Computed values

LaAlN2 [P4/nmm, #129] by HSE06 hybrid DFT → calculated least direct gap 1.44 eV, calculated band gap with spin-orbit coupling 0.85 eV
ZnGa2SnP4 [I-42m, #121] by HSE06 hybrid DFT → calculated least direct gap 2.10 eV, calculated band gap with spin-orbit coupling 2.07 eV, density 4.31 g/cm³, energy above competing phases 8 meV/atom
HgGaS2Cl [Cmc21, #36] by HSE06 hybrid DFT → calculated least direct gap 2.22 eV
KIn3Ga2O8 [R-3m] by HSE06 hybrid DFT → calculated least direct gap 3.41 eV
LuInF6 [R-3, #148] by HSE06 hybrid DFT → calculated least direct gap 8.17 eV
NASICON-type TlTi2(PO4)3 by HSE06 hybrid DFT → calculated least direct gap 4.14 eV, density 4.10 g/cm³, energy above competing phases -20 meV/atom
BaB2S [P4/mmm, #123] by HSE06 hybrid DFT → calculated least direct gap 0.89 eV
InGeSe [R-3m, #166] by HSE06 hybrid DFT → calculated least direct gap 0.75 eV, calculated band gap with spin-orbit coupling 0.72 eV
Cu7HfGeMo3O20 [P1, #1] by HSE06 hybrid DFT → calculated least direct gap 2.77 eV, density 4.75 g/cm³
ullmannite-type IrSbSe [P213] by HSE06 hybrid DFT → calculated least direct gap 2.07 eV
trimagnesium diarsenate [P21/c, #14] by HSE06 hybrid DFT → calculated least direct gap 6.02 eV, calculated band gap with spin-orbit coupling 6.00 eV, density 3.36 g/cm³, energy above competing phases -36 meV/atom
CsSbSe2 [C2/c, #15] by HSE06 hybrid DFT → calculated least direct gap 2.62 eV, calculated band gap with spin-orbit coupling 2.44 eV
Cu3PSe3S [Cm, #8] by HSE06 hybrid DFT → calculated least direct gap 1.51 eV, calculated band gap with spin-orbit coupling 1.44 eV, density 5.10 g/cm³, energy above competing phases 15 meV/atom
magnesium gallium selenide [R-3m, #166] by HSE06+D3 → calculated least direct gap 1.37 eV, calculated band gap with spin-orbit coupling 1.23 eV, density 4.92 g/cm³, energy above competing phases 9 meV/atom; vs measured: band gap = 2.2 eV (290 K, optical absorption)
Ca3ScAlSiS8 [P21/m] by HSE06 hybrid DFT → calculated least direct gap 3.38 eV
Cu2BeSiTe4 [I-4, #82] by HSE06 hybrid DFT → calculated least direct gap 1.69 eV
Hg3AsS4Cl [P63mc, #186] by r²SCAN+rVV10 → calculated least direct gap 2.11 eV
K2CaSnO4 [C2/m, #12] by HSE06 hybrid DFT → calculated least direct gap 3.99 eV, density 4.21 g/cm³, energy above competing phases 2 meV/atom
rhombohedral diindium trioxide by HSE06 hybrid DFT → calculated least direct gap 2.73 eV, calculated band gap with spin-orbit coupling 2.73 eV; vs measured: optical gap = 3.7 eV (corundum (α)); In2O3 (cubic, Ia-3): band gap = 2.8 eV
Zn2SnSiP4 [I-4] by HSE06 hybrid DFT → calculated least direct gap 2.17 eV
ordered Mg0.4Hg0.2Zn0.4Se [I-4m2, #119] by HSE06 hybrid DFT → calculated least direct gap 1.92 eV, calculated band gap with spin-orbit coupling 1.80 eV
K16Hg5Te8 [P4/mmm, #123] by HSE06 hybrid DFT → calculated least direct gap 1.50 eV
ordered Mg0.75Zn1.25PtO4 [P2/m, #10] by HSE06 hybrid DFT → calculated least direct gap 2.72 eV, calculated band gap with spin-orbit coupling 2.78 eV, density 7.73 g/cm³, energy above competing phases 9 meV/atom
Re2O7 [P21/m] by HSE06 hybrid DFT → calculated least direct gap 4.17 eV